{"compound": "Pb2HfTiO6", "space_group": "No. 25", "system": "(001) plane strained biaxially by +0.5%", "method": "DFT (PBEsol)", "average volume per atom [Å3/atom]": 13}
{"compound": "Fe2Co4InSi", "space_group": "R-3m", "method": "MACE-MPA-0 (machine-learned potential)", "lowest optical phonon frequency at Γ (imaginary shown as negative) [cm⁻¹]": 124.7}
{"compound": "manganese(II) sulfide (MnS)", "space_group": "No. 225", "method": "PET-OMat-S (machine-learned potential)", "remark": "not the ground state", "average volume per atom [Å3/atom]": 15, "experimental value": "volume = 17.82 Å³/atom (diffraction)"}
{"compound": "W2IrAg", "space_group": "No. 25", "method": "PET-OMat-S (machine-learned potential)", "lowest optical phonon frequency at Γ (imaginary shown as negative) [cm⁻¹]": 73.65}
{"compound": "Pt2Ni2GeSi3", "space_group": "Pm", "system": "+1.6% biaxial strain in the (001) plane, other dimensions held", "method": "DFT (PBEsol)", "density of states within about 0.2 eV of the Fermi energy [states/eV per atom]": 0.314, "energy relative to the unstrained structure [meV/atom]": 8.675, "⟨σ∥⟩ (tension positive) [GPa]": 6.221}
{"compound": "Ga3AlSb2As2", "space_group": "Pmm2", "system": "+1% biaxial strain in the (100) plane", "method": "DFT (PBEsol)", "remark": "doubtful: the gap is so narrow that the bands may be crossed or inverted", "calculated band gap [eV]": 0.1}
{"compound": "Cd6SSe5", "space_group": "Cm", "method": "optB88-vdW", "E_f [eV atom⁻¹]": -0.7}
{"compound": "cobalt monoboride (CoB)", "space_group": "No. 62", "system": "(001) plane strained biaxially by +1.6%", "method": "DFT (PBE)", "remark": "doubtful", "density of states within about 0.2 eV of the Fermi energy [states/eV per atom]": 0.200}
{"compound": "β-tin", "method": "WC", "density of states within about 0.2 eV of the Fermi energy [states/eV per atom]": 0.471, "average vF [10⁵ m/s]": 12.84}
{"compound": "Ga2AlB2N5", "space_group": "No. 44", "system": "(001) plane strained biaxially by -2.4%", "method": "rVV10", "lowest optical phonon frequency at Γ (imaginary shown as negative) [cm⁻¹]": 144.4}
{"compound": "SiGe", "space_group": "No. 9", "system": "(010) plane strained biaxially by -3%", "method": "DFT (PBEsol)", "cell length a [Å]": 7.627, "lattice parameter b [Å]": 16.01, "lattice parameter c [Å]": 6.601, "ρ_calc [g/cc]": 4.066, "mean nearest-neighbour (NN) spacing [Å]": 2.346, "shortest Ge–neighbor distance in the first coordination shell [Å]": 2.354}
{"compound": "omeiite (OsAs2)", "system": "(010) plane strained biaxially by +0.5%", "method": "GW (G0W0@PBE)", "calculated band gap [eV]": 1.0, "experimental value": "unstrained OsAs2 (Pnnm): optical gap = 0.9 eV (300 K, direct)"}
{"compound": "GeSc2Se2Te2", "space_group": "No. 119", "method": "PET-OMat-S (machine-learned potential)", "average volume per atom [Å3/atom]": 27}
{"compound": "WSe3", "space_group": "P4/mbm", "method": "PET-OMAD-S (machine-learned potential)", "average volume per atom [Å3/atom]": 35}
{"compound": "TiSnSe4", "system": "free-standing 2D crystal, in-plane strain: +1.5%, biaxial", "method": "DFT (PBEsol)", "mean nearest-neighbour (NN) spacing [Å]": 2.592, "geometric thickness (center to center of the outermost atoms) [Å]": 3.094, "shortest Se–neighbor distance in the first coordination shell [Å]": 2.571, "longest Se bond length in the first coordination shell [Å]": 2.758}
{"compound": "cubic cesium lead fluoride", "method": "DFT-LDA", "calculated direct band gap [eV]": 2.815}
{"compound": "SnSiGe2", "space_group": "No. 115", "method": "r2SCAN meta-GGA", "average volume per atom [Å3/atom]": 25}
{"compound": "BiInSe3", "system": "sheet, +3% biaxial strain in its plane", "method": "TPSS", "remark": "doubtful", "E_vac − E_CBM [eV]": 4.9}
{"compound": "Hf3Zr3SiN7", "space_group": "I4mm", "method": "PET-OMAD-S (machine-learned potential)", "lowest optical phonon frequency at Γ (imaginary shown as negative) [cm⁻¹]": -371.4}
{"compound": "α-NaS", "space_group": "P-62m", "system": "at 1 GPa", "method": "DFT-LDA", "average volume per atom [Å3/atom]": 21, "experimental value": "NaS (R-3m) at ambient pressure: volume = 26.23 Å³/atom (diffraction)"}
{"compound": "NaSi", "space_group": "I41/acd", "method": "SevenNet-l3i5 (machine-learned potential)", "remark": "doubtful: it relaxed to a cell whose proportions differ from the given one's by over 8%", "average volume per atom [Å3/atom]": 29, "experimental value": "NaSi (C2/c): volume = 24.23 Å³/atom (293 K, diffraction)"}
{"compound": "tin nitride (Sn3N4)", "space_group": "No. 220", "method": "revPBE+D3(BJ)", "remark": "without LO-TO splitting", "top zone-centre optical mode [cm⁻¹]": 656}
{"compound": "Mg2Zn3O5", "space_group": "Imm2", "system": "+1% biaxial strain in the (001) plane", "method": "DFT-LDA", "orientationally averaged effective hole mass (harmonic average) [m0]": 1.272}
{"compound": "RuCoNi2Si8", "space_group": "No. 160", "system": "pressure: 8 GPa", "method": "GFN1-xTB (tight binding)", "average volume per atom [Å3/atom]": 14}
{"compound": "CsCuO", "space_group": "Cmcm", "method": "rSCAN", "remark": "doubtful: it includes the strain energy of another functional's geometry", "E_f [eV atom⁻¹]": -1.1}
{"compound": "Li2TaNbO6", "space_group": "No. 148", "system": "+3% uniaxial deformation along [0001]", "method": "DFT (PBE)", "cell length a [Å]": 5.163, "lattice parameter c [Å]": 14.27, "ρ_calc [g/cc]": 5.803, "mean nearest-neighbour (NN) spacing [Å]": 2.003, "shortest Ta–neighbor distance in the first coordination shell [Å]": 2.009, "longest Ta bond length in the first coordination shell [Å]": 2.009}
{"compound": "K3W4O12", "space_group": "No. 229", "system": "+2% uniaxial deformation along [001]", "method": "r2SCAN meta-GGA", "calculated band gap [eV]": 0.0}
{"compound": "GaVC2", "space_group": "No. 186", "method": "revPBE", "remark": "without LO-TO splitting", "top zone-centre optical mode [cm⁻¹]": 843}
{"compound": "Ga2SeS", "system": "free-standing 2D crystal, in-plane strain: +1%, biaxial", "method": "DFT (PBEsol)", "mean nearest-neighbour (NN) spacing [Å]": 2.415, "geometric thickness (center to center of the outermost atoms) [Å]": 4.694, "shortest Ga–neighbor distance in the first coordination shell [Å]": 2.380, "longest Ga bond length in the first coordination shell [Å]": 2.456}
{"compound": "InGaSb2", "space_group": "No. 8", "method": "DFT (PBEsol)", "average volume per atom [Å3/atom]": 25}
{"compound": "Li7NbO6", "space_group": "No. 146", "method": "DFT (PBEsol)", "bulk modulus [GPa]": 98}
{"compound": "Na4H3F", "space_group": "No. 123", "system": "sheared by +2.25% between the [110] and [001] axes", "method": "DFT (PBEsol)", "lowest optical phonon frequency at Γ (imaginary shown as negative) [cm⁻¹]": 100.7}